First-principles data

Task: estimate the PET-MAD-S 1.6 (machine-learned potential) result for Li$_{2}$CdSn (space group Fm$\bar{3}$m, No. 225) (remark: without LO-TO splitting).
Answer: highest optical phonon frequency at Γ 310 cm⁻¹

Task: estimate the SevenNet-0 (machine-learned potential) result for hafnium germanate (HfGeO$_{4}$) (space group C2/m, No. 12) (remark: without LO-TO splitting).
Answer: highest optical phonon frequency at Γ 894 cm⁻¹

Q: What does PBEsol give for Zr2Rh (space group I4/mcm) (-0.75% biaxial strain in the (001) plane) (remark: without LO-TO splitting)?
A: The highest optical phonon frequency at Γ is 208 cm⁻¹.

Q: What does PBEsol give for Ge3C (space group P3m1) (remark: without LO-TO splitting)?
A: The highest optical phonon frequency at Γ is 657 cm⁻¹.

Q: What does Stillinger-Weber (force field) give for Cd$_{4}$HgZnS$_{6}$ (space group Cm, No. 8) (remark: without LO-TO splitting)?
A: The highest optical phonon frequency at Γ is 421 cm⁻¹.

Task: estimate the PET-MAD-S 1.6 (machine-learned potential) result for rock-salt NaCl (space group Fm-3m) (-1% uniaxial strain along [001]) (remark: without LO-TO splitting).
Answer: highest optical phonon frequency at Γ 189 cm⁻¹
Measurements on NaCl (Fm-3m) find a highest zone-centre phonon of 164 cm⁻¹ (film, far-infrared transmission).

Task: estimate the PBEsol result for ordered AlP$_{0.5}$As$_{0.5}$ (space group R3m, No. 160) (-1.5% uniaxial strain along [1-100]) (remark: without LO-TO splitting).
Answer: highest optical phonon frequency at Γ 419 cm⁻¹

Q: What does PET-MAD-S 1.6+D3(BJ) (machine-learned potential) give for Mg6SeSTe4 (space group C222) (remark: without LO-TO splitting)?
A: The highest optical phonon frequency at Γ is 329 cm⁻¹.

Task: estimate the PET-OMat-S+D3(BJ) (machine-learned potential) result for Al$_{4}$Te$_{2}$SeS (space group P3m1, No. 156) (remark: without LO-TO splitting).
Answer: highest optical phonon frequency at Γ 441 cm⁻¹

Task: estimate the PET-OMat-S (machine-learned potential) result for diamond cubic silicon (remark: without LO-TO splitting).
Answer: highest optical phonon frequency at Γ 506 cm⁻¹
In experiments on it, the highest zone-centre phonon is 520.2 cm⁻¹ (diamond, single crystal, 298 K, Raman scattering).

Q: What does rev-vdW-DF2 give for ordered HgS$_{0.5}$Se$_{0.5}$ (space group Amm2, No. 38) (remark: without LO-TO splitting)?
A: The highest optical phonon frequency at Γ is 197 cm⁻¹.

Task: estimate the PBE result for an isolated sheet of boron nitride (BN) (-2.4% uniaxial strain along a shortest lattice vector) (remark: without LO-TO splitting).
Answer: highest optical phonon frequency at Γ 1412 cm⁻¹